Simulation summary

## A15 Nb3Rh
HSE06 hybrid DFT results
remark: doubtful: it includes the strain energy of another functional's geometry
E_form: -0.40 eV atom⁻¹

## Pt3TeS3Se2 [P3m1]
rVV10 results
E_form: -0.38 eV atom⁻¹

## NiPtCuAl [Pmmm]
RPA@r2SCAN results
E_form: -0.56 eV atom⁻¹

## MoPt2Al [P4/mmm]
SCAN+rVV10 results
E_form: -0.79 eV atom⁻¹

## Cd3HgTe4 [Amm2]
HSE06 hybrid DFT results
E_form: -0.48 eV atom⁻¹

## CaCu2Ag2 [I4/mmm]
r2SCAN meta-GGA results
E_form: -0.05 eV atom⁻¹

## Sn2Ge2SeS2Te [Pm]
DFT-LDA results
remark: doubtful: it includes the strain energy of another functional's geometry
E_form: -0.28 eV atom⁻¹

## MoAu [Pmmn]
MACE-MPA-0 (machine-learned potential) results
remark: doubtful: it relaxed to a cell whose proportions differ from the given one's by over 8%
E_form: 0.23 eV atom⁻¹

## MgHg3SeTe2S [Pm]
WC results
E_form: -0.42 eV atom⁻¹

## ZrMoTiTe6 [R3]
r2SCAN meta-GGA results
remark: doubtful: it includes the strain energy of another functional's geometry
E_form: -0.66 eV atom⁻¹

## MoGeSi [P4/mmm]
RPA@r2SCAN results
E_form: -0.27 eV atom⁻¹

## YGa [Cmcm]
HSE06 hybrid DFT results
E_form: -0.77 eV atom⁻¹
measured: formation enthalpy -140 kJ/mol, or -0.74 eV/atom (powder, high-temperature direct synthesis calorimetry)

## YNi4Cu [F-43m]
HSE06 hybrid DFT results
E_form: -0.21 eV atom⁻¹

## TiAgZnIn [P4mm]
DFT (PBEsol) results
E_form: -0.14 eV atom⁻¹

## Ni2Ga2Al [P-3m1]
PET-OMat-S (machine-learned potential) results
E_form: -0.48 eV atom⁻¹

## Pd4Mg3In5 [P-43m]
r2SCAN+rVV10 results
E_form: -0.47 eV atom⁻¹